DFT results

We ran r2SCAN on Ca2CuAuZn4Sn2 (space group Amm2) and found that its average volume per atom is 21 Å³/atom.
We ran OFR2 on Hf2ZrIn3 (space group Cmmm) and found that its electronic density of states near the Fermi level (within about 0.2 eV) is 0.591 states/eV per atom.
We ran optB88-vdW on cubic NbIrCuAl (space group F4̄3m) (remark: without LO-TO splitting) and found that its ω_max(Γ) is 264 cm-1.
When tetragonal SnIn₂GeN₄ (space group I4̄2m) is calculated with TASK, the electronic density of states near the Fermi level (within about 0.2 eV) is 0.068 states/eV per atom.
We ran PET-OMat-S (machine-learned potential) on tetragonal Ti₂NbIn (space group P4/mmm) and found that its average volume per atom is 19 Å³/atom.
We ran LDA on Co3Pt6NiPd2 (space group P-1) and found that its computed band gap Eg is 0.0 eV.
When trigonal Y₂In₃Ga₃N₈ (space group P3m1) is calculated with r2SCAN, the formation energy per atom is -0.6 eV per atom.
When Mg2SeTe (space group R-3m) (-2.4% biaxial strain in the (0001) plane) is calculated with PBEsol, the computed band gap Eg is 0.3 eV.
We ran TM on TiZrCGe (space group P-6m2) and found that its formation energy per atom is -0.9 eV per atom.
We ran PBEsol on hexagonal PtPd₃ (space group P6̄m2) and found that its bulk resistivity × MFP, basal plane is 3.876 10⁻¹⁶ Ω m² and its ρ0λ along c is 6.771 10⁻¹⁶ Ω m².
We ran PBEsol on TiNiSi4 (space group P4/mmm) (+0.8% biaxial strain in the (100) plane) and found that its electronic density of states near the Fermi level (within about 0.2 eV) is 0.358 states/eV per atom, its directionally averaged bare plasma frequency is 4.121 eV, its mean ρ0 × λ over crystal directions is 15.57 10⁻¹⁶ Ω m², its E_strain is 1.565 meV per atom and its ⟨σ∥⟩ (tension positive) is 2.207 GPa.
We ran SevenNet-l3i5 (machine-learned potential) on tetragonal V₈Ir (space group I4/mmm) and found that its lowest ω_opt(Γ) (< 0 if imaginary) is 82.70 cm-1.
We ran r2SCAN-L on hexagonal Ti₂SiN (space group P6₃/mmc) and found that its average volume per atom is 12 Å³/atom.
When cubic Nb₆PtAg (space group Pm3̄) is calculated with PBEsol, the lowest ω_opt(Γ) (< 0 if imaginary) is 94.36 cm-1.
When α-YC₂ (ε_biax = -2% in the (001) plane) is calculated with WC+SOC, the electronic density of states near the Fermi level (within about 0.2 eV) is 0.259 states/eV per atom and the mean Fermi velocity ⟨vF⟩ is 9.240 10⁵ m/s.
We ran rVV10 on BiSbSTe2 (space group Cm) (+2% uniaxial strain along [010], other dimensions held) and found that its computed minimum direct energy gap is 0.226 eV.
When rhombohedral Lu₃MoO₆ (space group R3̄) (in the unit cell of Y₃MoO₆) is calculated with PBEsol+DMFT, the max. long-lived d moment (PM state) is 2.788 Bohr magnetons and the largest instantaneous d-electron local moment is 2.950 Bohr magnetons.
When tetragonal LaRuCoB₂ (space group I4̄m2) is calculated with HSE12s, the lowest ω_opt(Γ) (< 0 if imaginary) is 100.7 cm-1.
We ran HISS on cubic LiAg₂Si (space group Fm3̄m) (remark: without LO-TO splitting) and found that its ω_max(Γ) is 342 cm-1.
We ran PBEsol on hexagonal CaO (space group P6₃/mmc) (ε_biax = +1.5% in the (0001) plane) and found that its lowest ω_opt(Γ) (< 0 if imaginary) is 172.9 cm-1, its average ε∞ is 3.925, its long-wavelength index of refraction (isotropic average) is 1.981 and its Δn (ne − no) is 0.032. Experiment gives unstrained CaO (Fm-3m) an electronic permittivity of 3.28 (square of refractive index). Experiment gives unstrained CaO (cubic, Fm-3m) a refractive index of 1.838 (at 589 nm, 298 K).
When tetragonal SrRuIrSi₂ (space group I4̄m2) is calculated with PET-OMat-S (machine-learned potential), the modulus of rigidity (Hill average) is 73.20 GPa, the E_VRH is 174.1 GPa, the second-order elastic constant C11 is 239.4 GPa, the second-order elastic constant C12 is 84.70 GPa, the second-order elastic constant C13 is 44.95 GPa and the second-order elastic constant C33 is 102.2 GPa.
We ran MGGAC on rhombohedral CsIrS₂ (space group R3̄m) and found that its direction-averaged hole mass mh (harmonic mean) is 0.977 m₀.
When monoclinic Sn₃GeS₂Se₆ (space group Pm) is calculated with rVV10, the formation energy per atom is -0.3 eV per atom.
When La2Al2O2Se3S (space group Pmc21) (on the lattice of La2Ga2O2Se3S) is calculated with optB88-vdW, the computed minimum direct energy gap is 1.634 eV.
We ran r2SCAN on CsCaH2F (space group P4/mmm) and found that its direction-averaged hole mass mh (harmonic mean) is 0.778 m₀.
When orthorhombic Ni₅Al₃ (space group Cmmm) (ε_biax = +3% in the (010) plane) is calculated with HSE06, the lowest ω_opt(Γ) (< 0 if imaginary) is 109.0 cm-1.
When AgBiOTe (space group P4/nmm) (+0.75% shear strain between [001] and [110]) is calculated with HSE06, the computed minimum direct energy gap is 0.947 eV, the E_strain is 0.069 meV per atom and the shear stress σs is 0.160 GPa.
When CsSnAlF6 (space group P1) is calculated with SG4 (remark: doubtful), the direction-averaged hole mass mh (harmonic mean) is 2.143 m₀.
When tetragonal BaNiSnGe₂ (space group I4mm) is calculated with AM05, the electronic density of states near the Fermi level (within about 0.2 eV) is 0.390 states/eV per atom.
When rhombohedral ordered Ga₀.₅Al₀.₅Sb (space group R3m) is calculated with r2SCAN, the volumetric mass density is 4.830 g cm⁻³, the average nearest-neighbour interatomic distance is 2.664 Å, the lattice constant a is 4.358 Å, the cell length c is 21.33 Å and the minimum distance from Ga to any other atom is 2.661 Å.
When SnGe7 (space group P-4m2) is calculated with HSE06 (remark: without LO-TO splitting), the ω_max(Γ) is 289 cm-1. In the lab, Ge0.875Sn0.125 (alloy, diamond cubic, biaxially strained, Fd-3m) shows a highest zone-centre phonon of 291.1 cm⁻¹ (film, 300 K, Raman spectroscopy).
We ran GW (G₀W₀@r2SCAN) on monoclinic Cd₃SbCl₃ (space group Pm) and found that its computed band gap Eg is 1.7 eV.